Simulation summary

HfSn3O8 (P2/c) by DFT-r2SCAN → volume 12.0 Å³ per atom
Mo2N4Ta (#51) by DFT-r2SCAN → volume 11.1 Å³ per atom
ZrCuAuP2 (P3m1) by DFT-r2SCAN → volume 17.0 Å³ per atom
GdZn3N16H32SeCl7 (Pm) by r2SCAN+rVV10 → volume 9.9 Å³ per atom
Ba2BiO11V3 (#14) by DFT-r2SCAN → volume 15.7 Å³ per atom [measured: volume 15.39 Å³/atom (diffraction)]
Na2Ca3Al2F14 (I213) by DFT-r2SCAN → volume 12.6 Å³ per atom [measured: volume 12.85 Å³/atom (diffraction)]
KAgS (P4/nmm) by rev-vdW-DF2 → volume 23.2 Å³ per atom
PbPt3Sn5 (#64) by DFT-r2SCAN → volume 23.0 Å³ per atom
GeMn4Si3 (#146) by DFT-r2SCAN → volume 12.2 Å³ per atom
InO8RbW2 (#13) by r2SCAN+rVV10 → volume 13.8 Å³ per atom [measured: InO8RbW2 (P-3m1): volume 18.70 Å³/atom (diffraction)]
SrCa2ONF (Pnma) by DFT-HSE06 → volume 15.9 Å³ per atom
LaY35UMo5O72 (P1) by DFT-PBEsol → volume 13.4 Å³ per atom
Al3CsGeIr4 (#129) by r2SCAN+rVV10 → volume 18.0 Å³ per atom
Ag2CuPS4 (#111) by DFT-HSE06 → volume 20.4 Å³ per atom
CeO40Sn4TcTi14 (#1) by DFT-r2SCAN → volume 11.1 Å³ per atom
Ba3O24Ru8 (#10) by DFT-r2SCAN → volume 15.3 Å³ per atom
AgH2PS (#3) by r2SCANh → volume 17.8 Å³ per atom
FGe7O15Sb (#1) by DFT-HSE06 → volume 17.3 Å³ per atom
AsCs9Te3 (#10) by r2SCAN+rVV10 → volume 52.5 Å³ per atom
AcO4W (#63) by DFT-r2SCAN → volume 14.1 Å³ per atom
K2NaSe4V (#70) by r2SCAN+rVV10 → volume 30.3 Å³ per atom
Co2GeSiTa2 (#11) by DFT-r2SCAN → volume 13.4 Å³ per atom
CuGeO3 (#51) by DFT-HSE06 → volume 13.2 Å³ per atom [measured: volume 11.98 Å³/atom (diffraction)]
Al3CsGe3O11 (#4) by DFT-r2SCAN → volume 15.6 Å³ per atom
Ba3OSi (#148) by r2SCAN+rVV10 → volume 33.0 Å³ per atom
Ag2CO3 (#11) by DFT-r2SCAN → volume 12.5 Å³ per atom [measured: volume 12.57 Å³/atom (diffraction)]
Pd2Cu8AgAu13 (P4mm) by DFT-r2SCAN → volume 15.3 Å³ per atom
Li16MoNi4O32P7 (#1) by r2SCAN+U → volume 10.8 Å³ per atom
Pt8Pb (P-31m) by DFT-r2SCAN → volume 16.1 Å³ per atom
La2Tl (P63/mmc), no spin by DFT-r2SCAN → volume 32.8 Å³ per atom
CTe3Zr5 (#11), spin-unpolarized by DFT-r2SCAN → volume 23.4 Å³ per atom
FI2InSr (#129) by optB86b-vdW → volume 30.3 Å³ per atom